First-principles data

monoclinic LiTiO2 (C2/m), bands: r2scan, kelvin: 600
functional: r²SCAN+DMFT on the frontier bands at 600 K, paramagnetic
paramagnet's gap by DMFT on the frontier bands: 0.0 eV
paramagnet's lasting local moment along one axis by DMFT on the frontier bands: 0.2 μB

tetragonal Ba3V2O7 (I4/mmm), bands: pbesol, kelvin: 600
functional: PBEsol+DMFT on the frontier bands at 600 K, paramagnetic
paramagnet's gap by DMFT on the frontier bands: 0.0 eV
mass enhancement by DMFT on the frontier bands: 3.2
electronic heat capacity coefficient γ by DMFT on the frontier bands, per formula unit: 35.2 mJ/(mol K²)
paramagnet's lasting local moment along one axis by DMFT on the frontier bands: 0.7 μB

orthorhombic Sr2MoO4 (Cmce), u: 3.1, j: 0.29, bands: r2scan, kelvin: 600
functional: r²SCAN+DMFT on the frontier bands at 600 K with U = 3.1 eV and J = 0.29 eV, paramagnetic
paramagnet's gap by DMFT on the frontier bands: 0.0 eV
paramagnet's lasting local moment along one axis by DMFT on the frontier bands: 1.7 μB
experiment: Sr2MoO4 (I4/mmm): band gap = 0 eV (a metal, no gap)